Calculations on HfO$_8$Pb$_5$ (space group Cccm, no. 66) (small pair separation) with DD-RSH-CAM+SOC yield a calculated largest energy gap near the Fermi level of 3.143 eV and a calculated energy separation between the highest filled and lowest empty states of 3.143 eV.

Calculations on Zn2ZrTi3O10 (space group Cm) with HSE06 yield a directionally averaged hole effective mass (harmonic mean) of 2.780 m0.

With PET-OMat-S (machine-learned potential), we obtain for Ni$_3$Sn (space group I4/mmm, no. 139) an atomic volume of 12.9 Å3/atom. As measured, Ni3Sn (Fm-3m) has a volume of 13.37 Å³/atom (diffraction).

Calculations on a Ge$_2$LaPt$_2$Sc(11$\bar{2}$0) slab (space group P$\bar{3}$m1, no. 164) (8.7 Å slab) with WC yield a N(E) within ~0.2 eV of E$_F$ of 0.567 states/eV per atom.

With N12, we obtain for Bi$_4$Sb$_2$Se$_9$ (space group C2/m, no. 12) an electron band mass of 0.15 m0.

With EAM (force field), we obtain for FePtCu2 (space group P4mm) a B$_0$ of 131 GPa.

Calculations on a neutral Sn-on-In antisite defect (site 1 of 3) in Ag$_3$In$_4$SnSr$_2$ (space group P$\bar{4}$m2, no. 115) (supercell size: 30 atoms) with HSE06 yield a N(E) within ~0.4 eV of E$_F$ of 0.332 states/eV per atom.

With N12, we obtain for P replacing Te in Cu$_2$Se$_3$SnTeZn (space group Cm, no. 8) (1-in-4 replacement) (remark: doubtful: it includes the strain energy of another functional's geometry) a ΔE$_{sub}$ of 0.56 eV.

Calculations on a GeLaRu$_2$Si(100) slab (space group I4mm, no. 107) (8.5 Å slab) with optPBE-vdW yield a N(E) within ~0.2 eV of E$_F$ of 0.802 states/eV per atom.

Calculations on Ni replacing Cu in CuGeZr (space group P4/nmm, no. 129) (1-in-8 replacement) with HSE06 yield a ΔE$_{sub}$ of -0.40 eV.

Calculations on Li replacing Zn (site 2 of 2) in ordered Cd$_{0.25}$Zn$_{0.75}$Se (space group Pmm2, no. 25) (1-in-12 replacement) with LDA (remark: doubtful: it includes the strain energy of another functional's geometry) yield a ΔE$_{sub}$ of -0.02 eV.

With MACE-MPA-0 (machine-learned potential), we obtain for HgPb$_2$Se$_5$Sn$_2$ (space group Cm, no. 8) a max. Γ phonon freq. (computed cell) of 140.1 cm⁻¹.

Calculations on a (110)-oriented surface of iron difluoride (FeF$_2$) (space group C2/m, no. 12) (6.5 Å slab) with PBEsol (remark: not the ground state) yield a surface energy σ of 0.38 J/m2.

Calculations on CaO$_6$TeZn$_2$ (space group R3, no. 146) with SevenNet-0 (machine-learned potential) yield an atomic volume of 12.3 Å3/atom.

Calculations on a FeGaV(110) slab (space group I4mm, no. 107) (6.0 Å slab) with r²SCAN+rVV10 yield a surface energy σ of 2.21 J/m2.

With HSE06, we obtain for a neutral O vacancy (next to 5 Ba and 1 La) in Ba$_3$LaO$_4$ (space group C2/m, no. 12) (supercell size: 32 atoms) a N(E) within ~0.4 eV of E$_F$ of 0.256 states/eV per atom.